DFT results

rhombohedral Pb₂Na₂Te₃ in R3̄m, No. 166 was studied in r²SCAN+rVV10, where its cell volume per atom equals 32.8 Å³ per atom. tetragonal V₃Mg₄NaO₁₂ in I4̄2d, No. 122 was studied in r2SCAN, where its bulk modulus K equals 118 GPa. monoclinic TaCrO₄ in P2/m, No. 10 was studied in r²SCAN+U, where its calculated minimum direct band gap equals 2.09 eV. In the lab, TaCrO4 (alloy, P42/mnm) shows a band gap of 2.82 eV (UV-vis diffuse reflectance). Within r²SCAN+U, monoclinic Ta₇Cu₃O₁₉ in C2, No. 5 is found to have a cell volume per atom of 11.9 Å³ per atom. Within AMSET (on r²SCAN's bands), tetragonal AlInMgGeAs₄ in I4̄, No. 82 (wavelength: 630, thickness: 500, diameter: 5, bias: 0, gap: HSE06, bands: semilocal) is found to have an electron mobility in the photodiode of 2235.3 cm2/V·s and a mobility μp of holes in the photodiode material of 149.3 cm2/V·s. rhombohedral CuNa₅Sb₂ in R3̄m, No. 166 was studied in HSE06, where its calculated minimum direct band gap equals 1.38 eV. Within r2SCAN, FeNi2BeB2 in Fmm2 is found to have a formation energy of -0.20 eV atom⁻¹. rhombohedral PoCO₃ in R3m, No. 160 was studied in rev-vdW-DF2, where its cell volume per atom equals 15.3 Å³ per atom. rhombohedral In₃Au₂Cs in R3̄m, No. 166 was studied in r2SCAN, where its formation energy equals -0.30 eV atom⁻¹. triclinic Bi₆PbO₁₂ in P1̄, No. 2 was studied in r2SCAN, where its formation energy equals -1.16 eV atom⁻¹. Within r²SCAN+rVV10, monoclinic CuAsTeSe in C2/m, No. 12 is found to have a net spin moment of 0.00 μB/atom. Fe3Co3Al4Si2 in Imm2 was studied in PBEsol, where its calculated density equals 6.49 g/cm3, its energy above the lowest-energy combination of other phases equals 7 meV per atom and its density of states at the Fermi level equals 0.18 per eV per atom. Within r2SCAN, Re2IrGaGe4 in P-4n2 is found to have a bulk modulus K of 194 GPa. LiMnF3 in Cc was studied in r²SCAN+U, where its cell volume per atom equals 11.1 Å³ per atom. hexagonal TaB₂ in P6₃/mmc, No. 194 was studied in r2SCAN (remark: the magnetic order is undecided), where its maximum magnetic moment on an individual atom equals 0.20 μ_B, its volume magnetization μ0M equals 0.25 T and its abs(P(EF)) equals 60 %. Within r2SCAN, CuRe2O6 in Immm (remark: the magnetic order is undecided) is found to have an energetic preference for ferromagnetism over the lowest-lying alternative ordering of -3 meV per magnetic atom. monoclinic Ru₃TiO₈ in P2₁/c, No. 14 was studied in r2SCAN, where its bulk modulus K equals 258 GPa. A (102̄) slab of monoclinic MoO₂ in P2₁/c, No. 14 was studied in r2SCAN, where its surface energy per unit area equals 1.77 J m-2. cubic PdSiSe in P2₁3, No. 198 was studied in r²SCAN+rVV10, where its calculated density equals 6.70 g/cm3 and its cohesive energy of the solid equals 4.42 eV atom⁻¹. monoclinic WBi₂Ag₂O₇ in Cc, No. 9 was studied in HSE06, where its calculated minimum direct band gap equals 2.88 eV. Within optB86b-vdW, GeSe2 in P-3m1 is found to have a cell volume per atom of 23.0 Å³ per atom. Within HSE06 with spin-orbit coupling where it matters, over all directions, tetragonal Cd₂TeS in P4̄m2, No. 115 (carriers: both) is found to have an effective mass of electrons of 0.13 m0. Within r²SCAN, for the best-conducting or the mean polarisation, rhombohedral Sn₂Li₅ in R3̄m, No. 166 (remark: above a zero of ε1 at 1.59 eV that is too damped to count) is found to have a lowest plasmon energy (best-conducting or mean polarization) of 12.21 eV. Within r2SCAN, orthorhombic W₄Ta₃B₂ in Cmmm, No. 65 is found to have a calculated density of 17.06 g/cm3, an energy above the lowest-energy combination of other phases of 18 meV per atom, a cohesive energy of the solid of 8.00 eV atom⁻¹ and a density of states at the Fermi level of 0.27 per eV per atom. Within HSE06, tetragonal GaBe₂CuS₄ in I4̄, No. 82 is found to have a formation energy of -0.95 eV atom⁻¹. Within r²SCAN+rVV10, tetragonal Au₂Pd₇Y₃ in P4/mmm, No. 123 is found to have a cell volume per atom of 17.3 Å³ per atom. Within r2SCAN, orthorhombic Ru₂Ba₇O₁₂ in P2₁2₁2, No. 18 is found to have a calculated density of 6.12 g/cm3, an energy above the lowest-energy combination of other phases of 77 meV per atom and a cohesive energy of the solid of 5.26 eV atom⁻¹. rhombohedral In₂Nb₂CS₂ in R3̄m, No. 166 was studied in r2SCAN, where its root mean square Fermi velocity equals 8.07 10⁵ m/s, its ħω_p,a equals 6.23 eV, its b-axis plasma energy ħω_p equals 6.23 eV, its intraband plasma frequency for c-axis polarisation equals 2.18 eV and its average in-plane plasma frequency (r2SCAN) equals 6.23 eV. FeO in P42/mmc was studied in r²SCAN+U, where its bulk modulus K equals 143 GPa. Experimentally, FeO (Fm-3m) has a bulk modulus of 154 GPa (298 K, isothermal). Within r2SCAN, trigonal Zr₇B₁₀S₂ in P3̄m1, No. 164 is found to have a formation energy of -1.20 eV atom⁻¹. Within phonons alone in PBEsol, at 300 K, orthorhombic CoScB₂ in Cmcm, No. 63 is found to have an electron MFP at room temperature of 6.6 nm. orthorhombic GaFe₂ in Immm, No. 71 was studied in r2SCAN, where its maximum magnetic moment on an individual atom equals 2.68 μ_B, its volume magnetization μ0M equals 1.58 T, its abs(P(EF)) equals 25 % and its energetic preference for ferromagnetism over the lowest-lying alternative ordering equals 81 meV per magnetic atom.